| Crystal | Symmetry | System | Method | Remark | Result | observed |
|---|---|---|---|---|---|---|
| MgV2O5 | Cmcm | - | r²SCAN+rVV10 | - | calculated band gap 1.64 eV | - |
| CuInSeS | Cc | - | HSE06 | - | calculated band gap 1.08 eV | CuInSeS (alloy, I-42d): band gap 1.2 eV |
| Sc7Al3 (121) | Immm | - | PBEsol | - | surface energy 1.45 J/m² | - |
| BaYAgSe3 | Cmcm | - | r²SCAN+rVV10 | - | volume 26.7 Å³ per atom | volume 26.36 Å³/atom (diffraction) |
| La2GeCl2 | R-3m | temperature: 900, bands: hse06, carriers: holes, doping: 19 | AMSET without the carriers' screening of phonons (r²SCAN's bands fitted to HSE06's, with spin-orbit coupling) | - | Seebeck coefficient with 10¹⁹ holes per cm³ at 900 K by AMSET -41 μV/K; peak power factor with holes at 900 K by AMSET 14.2 μW/(cm K²); peak power factor with holes at 900 K by AMSET along the best axis 21.3 μW/(cm K²); ratio of the best axis's peak power factor with holes at 900 K by AMSET to the worst axis's at that doping 442.7; peak figure of merit with holes at 900 K for an assumed lattice 0.93 | - |
| ordered Mg0.5Zn0.5S | Pna21 | temperature: 900, bands: hse06, carriers: electrons, doping: 19 | AMSET without the carriers' screening of phonons (r²SCAN's bands fitted to HSE06's, with spin-orbit coupling) | - | Seebeck coefficient with 10¹⁹ electrons per cm³ at 900 K by AMSET -258 μV/K; peak power factor with electrons at 900 K by AMSET 3.6 μW/(cm K²); peak power factor with electrons at 900 K by AMSET along the best axis 3.8 μW/(cm K²); ratio of the best axis's peak power factor with electrons at 900 K by AMSET to the worst axis's at that doping 1.1; peak figure of merit with electrons at 900 K for an assumed lattice 0.26 | - |
| Fe2TiO5 | Cmcm | - | Boltzmann equation in r²SCAN+U | - | share of the lattice thermal conductivity that is tunnelling between modes at 300 K by the Boltzmann equation in r2SCAN+U 7.62 %; mean width of the phonons, as a share of their frequency, at 300 K by the Boltzmann equation in r2SCAN+U 3.07 % | - |
| MgBi2 | C2/m | - | r²SCAN+rVV10 | - | net moment 0.00 μB per atom | - |
| RbAuSe | Cmcm | - | r²SCAN+rVV10 | - | volume 31.3 Å³ per atom | volume 31.76 Å³/atom (diffraction) |
| CaBi2O(BO3)2 | P63/m | - | r²SCAN+rVV10 | - | density 6.77 g/cm³; energy above competing phases 6 meV/atom; cohesive energy 5.63 eV/atom | - |
| TeS2 | R-3m | - | r²SCAN+rVV10 | - | energy of formation 0.09 eV per atom | - |
| ordered Cd0.5Zn0.5S | P-4m2 | - | r²SCAN+rVV10 | - | lattice thermal conductivity along a at 300 K by the Boltzmann equation in r2SCAN 13.99 W/(m K); lattice thermal conductivity along b at 300 K by the Boltzmann equation in r2SCAN 13.99 W/(m K); lattice thermal conductivity along c at 300 K by the Boltzmann equation in r2SCAN 12.44 W/(m K); free path beyond which half of the heat is carried at 300 K by the Boltzmann equation in r2SCAN 142.0 nm; mean lattice thermal conductivity with one isotope of each element at 300 K by the Boltzmann equation in r2SCAN 14.36 W/(m K); share of the heat-carrying phonons' scattering that is by four-phonon collisions at 300 K by the Boltzmann equation in r2SCAN 25.0 % | - |
| SrZnBi2 | Cmcm | - | r²SCAN+rVV10 | - | density 8.21 g/cm³; energy above competing phases 180 meV/atom; cohesive energy 2.56 eV/atom; states at Fermi level 0.42 per eV per atom | - |
| Mg3Nb2O8 | C2/c | temperature: 300 | Boltzmann equation in PET-OMat, on a structure that the potential relaxed and DFT didn't | - | share of the lattice thermal conductivity that is tunnelling between modes at 300 K by the Boltzmann equation in a learned potential 13.00 %; share of the heat-carrying phonons' scattering that is by four-phonon collisions at 300 K by the Boltzmann equation in a learned potential 4.0 %; free path beyond which half of the heat is carried at 300 K by the Boltzmann equation in a learned potential 16.9 nm; lattice thermal conductivity along a at 300 K by the Boltzmann equation in a learned potential 3.83 W/(m K); lattice thermal conductivity along b at 300 K by the Boltzmann equation in a learned potential 3.64 W/(m K); lattice thermal conductivity along c at 300 K by the Boltzmann equation in a learned potential 6.03 W/(m K) | - |
| Rb3Tl3Bi2 | Cmcm | - | r²SCAN | - | shear modulus 5 GPa; Young's modulus 14 GPa | - |
| CuGa3P2Se2 | Fmm2 | temperature: 600, bands: hse06, carriers: holes, doping: 19 | AMSET without the carriers' screening of phonons (r²SCAN's bands fitted to HSE06's, with spin-orbit coupling) | - | share of polar phonons in the pure crystal's scattering of holes at 600 K 87 %; rate at which polar phonons scatter holes in the pure crystal at 600 K 63.0 per ps; Seebeck coefficient with 10¹⁹ holes per cm³ at 600 K by AMSET 377 μV/K | - |
| V3Mo2Ru | Cmmm | - | r²SCAN | - | energy of formation -0.26 eV per atom | - |
| ZrNiAl-type ScRuSi | - | - | isotropic Eliashberg theory in r²SCAN | - | superconducting temperature by isotropic Eliashberg theory 0.0 K | ScRuSi (Pnma): superconducting temperature 2.35 K (with a transition spread from 2.0 to 2.9 K, from the heat capacity's jump, on a polycrystal) |
| Sr2TeI2 | R-3m | - | HSE06+D3 | - | energy of formation -1.94 eV per atom | - |
| PrPdGa3 | I-4m2 | - | r²SCAN | 4f moments left out | net moment 0.00 μB per atom | - |
| SrMnO2I | Cmcm | - | Boltzmann equation in r²SCAN+U | without scattering by spins | ratio of the best direction's lattice thermal conductivity to the worst's at 300 K by the Boltzmann equation in r2SCAN+U 6.61; lattice thermal conductivity in its worst direction at 300 K by the Boltzmann equation in r2SCAN+U 1.19 W/(m K); mean lattice thermal conductivity in r2SCAN+U at 300 K 4.05 W/(m K) | - |
| Sb8Te9 | R-3m | - | r²SCAN | - | density 6.13 g/cm³; energy above competing phases -2 meV/atom; cohesive energy 2.51 eV/atom; states at Fermi level 0.01 per eV per atom | - |
| ordered Ge0.125Si0.875O2 | P3121 | - | HSE06 | - | calculated band gap 7.30 eV | - |
| AgCuAl2S4 | I-42m | - | Boltzmann equation in r²SCAN | - | share of the lattice thermal conductivity that is tunnelling between modes at 300 K by the Boltzmann equation in r2SCAN 4.46 %; ratio of the best direction's lattice thermal conductivity to the worst's at 300 K by the Boltzmann equation in r2SCAN 2.09; lattice thermal conductivity in its worst direction at 300 K by the Boltzmann equation in r2SCAN 1.99 W/(m K); mean width of the phonons, as a share of their frequency, at 300 K by the Boltzmann equation in r2SCAN 3.33 %; mean lattice thermal conductivity at 300 K by the Boltzmann equation in r2SCAN 3.44 W/(m K) | - |